| Crystal | Symmetry | Theory | Result | measured |
|---|---|---|---|---|
| Al(OH)F2·H2O | Cmc2_1, no. 36 | r2SCAN+rVV10 | computed minimum direct band gap 6.88 eV | - |
| P2H4Cl2 | P-1, no. 2 | r2SCAN+D4 | computed minimum direct band gap 2.61 eV | - |
| zinc-blende InP | F-43m | HSE06 hybrid DFT | computed minimum direct band gap 1.35 eV | band gap 1.35 eV (300 K) |
| Li4TiS4 | I-42m, no. 121 | r2SCAN meta-GGA | computed minimum direct band gap 3.17 eV | - |
| ThIBr | R3m, no. 160 | HSE06 hybrid DFT | computed minimum direct band gap 1.38 eV | - |
| NaCaY2F9 | P63 | r2SCAN0 | computed minimum direct band gap 11.62 eV; theoretical density 4.26 g/cm³; ΔE vs. competing phases -4 meV per atom | - |
| LiCoSe2 | P-3m1, no. 164 | HSE06 hybrid DFT | computed minimum direct band gap 1.74 eV | - |
| Cu3BrCl2 | P3m1, no. 156 | HSE06 hybrid DFT | computed minimum direct band gap 2.29 eV | - |
| YAlTe3 | R3m, no. 160 | HSE06 hybrid DFT | computed minimum direct band gap 1.25 eV | - |
| TlRh5S8 | C2/m | HSE06 hybrid DFT | computed minimum direct band gap 1.20 eV | - |
| Ca2La2O2S3 | R-3m, no. 166 | HSE06 hybrid DFT | computed minimum direct band gap 4.53 eV | - |
| Cs2Sn5Xe3S10 | P-1, no. 2 | r2SCAN meta-GGA | computed minimum direct band gap 0.85 eV | - |
| LiBaInSb2 | I-4m2, no. 119 | HSEsol | computed minimum direct band gap 0.46 eV; theoretical density 5.75 g/cm³; ΔE vs. competing phases -19 meV per atom | - |
| defect chalcopyrite magnesium gallium selenide | - | HSE06 hybrid DFT | computed minimum direct band gap 2.97 eV | band gap 2.96 eV (defect chalcopyrite-like, tetragonal, powder, 300 K, UV-Vis-NIR diffuse reflectance) |
| KCu3O4 | P4/mmm, no. 123 | HSE06 hybrid DFT | computed minimum direct band gap 2.82 eV | - |
| CIPS (CIPS) | - | HSE06 hybrid DFT | computed minimum direct band gap 2.65 eV | - |
| BeGaBS4 | I222, no. 23 | HSEsol | computed minimum direct band gap 3.21 eV; theoretical density 2.75 g/cm³; ΔE vs. competing phases 186 meV per atom | - |
| LiH2PO4 (lithium dihydrogen phosphate) | C2, no. 5 | HSE06 hybrid DFT | computed minimum direct band gap 8.06 eV | - |
| picotpaulite (TlFe2S3) | - | HSE06 hybrid DFT | computed minimum direct band gap 2.28 eV | - |
| Cr2WO6 | P-31m, no. 162 | HSE06 hybrid DFT | computed minimum direct band gap 3.01 eV | - |
| Li3Bi (lithium bismuthide) | P6_3/mmc, no. 194 | HSE06 hybrid DFT | computed minimum direct band gap 1.38 eV | - |
| Cs3Co2Fe2O8 | P1, no. 1 | r2SCAN+U | computed minimum direct band gap 1.45 eV | - |
| MgBe2As2 | P-3m1, no. 164 | HSE06 hybrid DFT | computed minimum direct band gap 3.15 eV | - |
| Na2CdTiS4 | P2/c, no. 13 | HSE06 hybrid DFT | computed minimum direct band gap 2.02 eV | - |
| ZnFeOCl3 | P2_1, no. 4 | r2SCAN+U+rVV10 | computed minimum direct band gap 2.89 eV | - |
| Cs2NiPdF6 | Fm-3m, no. 225 | r2SCAN+U | computed minimum direct band gap 2.17 eV | - |
| K2SrTiO4 | I-4, no. 82 | r2SCANh | computed minimum direct band gap 4.84 eV; theoretical density 3.01 g/cm³; ΔE vs. competing phases 66 meV per atom | - |
| CsIn3As2Te2 | I-4m2 | HSE06 hybrid DFT | computed minimum direct band gap 0.95 eV | - |
| LiMoS2 | P-1, no. 2 | HSE06 hybrid DFT | computed minimum direct band gap 1.64 eV | - |
| ZnAl3TiN5 | R3m, no. 160 | HSE06 hybrid DFT | computed minimum direct band gap 2.60 eV; theoretical density 4.20 g/cm³; ΔE vs. competing phases 27 meV per atom | - |
| GePH2 | I4_1, no. 80 | HSE06 hybrid DFT | computed minimum direct band gap 3.91 eV | - |
| 2H-tungsten ditelluride | P6_3/mmc, no. 194 | HSE06 hybrid DFT | computed minimum direct band gap 1.48 eV | - |